DFT results

Compound & Symmetry & System & observed & Theory & Calculated bandgap energy [eV] \\
\hline
Y6Sb5Se & C2/m & - & - & HSE06 & 0.0 \\
CuZrSi (001) surface & Pnma & 10.8 Å film & - & HSE06 & 0.0 \\
CdCu₂GeS₃Te & Cm & - & - & r2SCAN+SOC & 0.5 \\
NbFePbBaO₆ & F4̄3m & - & - & SCAN0 & 4.0 \\
La2Ir3Hg & R-3m & - & - & OFR2 & 0.0 \\
TiV4Pt5 & P4/mmm & (110) surface, 7.6 Å film & - & r2SCAN+SOC & 0.0 \\
PdNb₃ (010) surface & Cmmm & 4.4 Å film & - & HSE06 & 0.0 \\
AgNiPt₂ (112̄0) surface & R3̄m & 4.1 Å film & - & HISS & 0.0 \\
VNbTa₃ (100) surface & C2/m & 19.8 Å film & - & HSE06 & 0.0 \\
Al₇Ga₂W₂ & - & (010)-cut slab, about 12 Å thick (on the ordered crystal's own axes) & - & GGA-PBEsol & 0.0 \\
Sc8Ir2CuAu3In2 & Pm & - & - & vdW-DF2 & 0.0 \\
AlZr₃Se & Cmcm & - & - & HSE12s & 0.0 \\
trigonal ZrLi₂F₆ (112̄0) surface & - & 7.5 Å film & - & vdW-DF2 & 4.4 \\
Cr₂W & - & (101̄0)-cut slab, about 8 Å thick, with Mo for the outermost Cr & - & GGA-PBEsol & 0.0 \\
IrO₃ & R3̄c & - & - & HSE06 & 0.0 \\
AgZr₄Hf (110) surface & P4/mmm & 6.6 Å film & - & HSE06 & 0.0 \\
TaPdF₆ & C2/m & free-standing 2D crystal, 2 layers & - & HSE06+D3(BJ) & 0.0 \\
CuS₂ & R3̄m & - & CuS2 (Pa-3): band gap 0 eV (a metal, no gap) & HSE06 & 0.0 \\
BiPd₁₂Y₂Sb & I4/mmm & - & - & AM05 & 0.0 \\
AgPd3Au2Sn8 & Pm & - & - & HSE06 & 0.0 \\
AlIn₂As₃ & Imm2 & - & - & r²SCAN & 0.8 \\
SrZn2Sn2 & P21/m & (010) surface, 4.5 Å film & - & r²SCAN & 0.0 \\
CoTeI & P2₁/m & free-standing 2D crystal, 1 layer & - & HSE06 & 1.5 \\
GaZnAg₂Sc₄ (112̄0) surface & R3̄m & 11.8 Å film & - & HISS & 0.0 \\
BiCa₄Te₂Br (100) surface & I4/mmm & 12.5 Å film & - & HSE06 & 2.0 \\
TiNaS₂ & - & (112̄0)-cut slab, about 10 Å thick & - & HSE06 & 0.0 \\
Sn₃PtRu₂Mg₃ (101̄0) surface & P6̄2m & 19.4 Å film & - & HSE06 & 0.0 \\
B3InSb3As & Pmm2 & - & - & LAK & 0.0 \\
Y₃Te₂Se (110) surface & I4/mmm & 11.8 Å film & - & HSE06 & 0.0 \\
AlCo₃Sc₂ (101̄0) surface & P6₃/mmc & 8.7 Å film & - & PBEsol+DMFT & 0.0 \\
Ga₅Co₂Ba (010) surface & Immm & 10.3 Å film & - & HSE06 & 0.0 \\
KHSeO3 & P-1 & (110) surface, 10.0 Å film & - & HISS & 6.3 \\